Crystal  Space group  System  Method  Remark  Result  measured
magnesium copper zinc oxide (MgCuZn₄O₆)  #156  -  MACE-MPA-0 (machine-learned potential)  -  E_f -1.6 eV/atom  -
sodium thallium zinc fluoride (NaTlZn₂F₆)  #25  -  PBEsol  -  longest Tl bond length in the first coordination shell 2.996 angstrom  -
CsBa2PCl2  P-6m2  -  PBE  without LO-TO splitting  top zone-centre optical mode 236 cm⁻¹  -
manganese sulfide (MnS)  #119  biaxial ε_∥ = -1.5%, (001) plane  PBE  -  V/N 20 Å³/atom  unstrained MnS (F-43m): volume 21.95 Å³/atom (diffraction)
Hf4CN3  R-3m  -  PBEsol  -  cell parameter a 3.200 angstrom; unit-cell parameter c 31.29 angstrom; density 13.79 g/cm^3; mean NN distance 2.250 angstrom; minimum first-shell distance around N 2.248 angstrom; longest N bond length in the first coordination shell 2.294 angstrom  -
ordered W₀.₅Mo₀.₅Se₂  #187  biaxial ε_∥ = +0.8%, (0001) plane  rev-vdW-DF2  -  cell parameter a 3.329 angstrom; unit-cell parameter c 13.01 angstrom; density 7.922 g/cm^3; mean NN distance 2.548 angstrom; minimum first-shell distance around Se 2.545 angstrom; longest Se bond length in the first coordination shell 2.551 angstrom  -
LaTiAsO₆  #149  using the LaTiSbO₆ cell parameters  PBE  -  total (electronic + ionic) dielectric constant 36  -
Cs2LiLuCl6  Fm-3m  -  PBE  -  density 3.738 g/cm^3; mean NN distance 2.837 angstrom; cell parameter a 10.55 angstrom; average of the 6 shortest interatomic distances from the Lu site 2.607 angstrom  a = 10.409 Å (elpasolite)
ordered Ge₀.₂₅Si₀.₇₅O₂  #149  -  SevenNet-0+D3(BJ) (machine-learned potential)  -  V/N 16 Å³/atom  -
CdSiMoO₆  #149  -  vdW-DF-C09  -  lowest Γ-point phonon frequency excluding acoustic modes (imaginary reported as negative) -51.04 cm⁻¹  -
Cd₆S₃Se₂Te  #123  at 6 GPa  PBE  doubtful  DOS within ~0.4 eV of E_F 0.140 states/eV per atom  -
A-Gd₂O₃  -  [11̄00] axis strained uniaxially by -3%  r2SCAN  -  max. atomic spin moment m_s 6.833 μB; strain energy 4.308 meV/atom; stress along the uniaxial loading direction (positive for tension) -3.370 GPa  -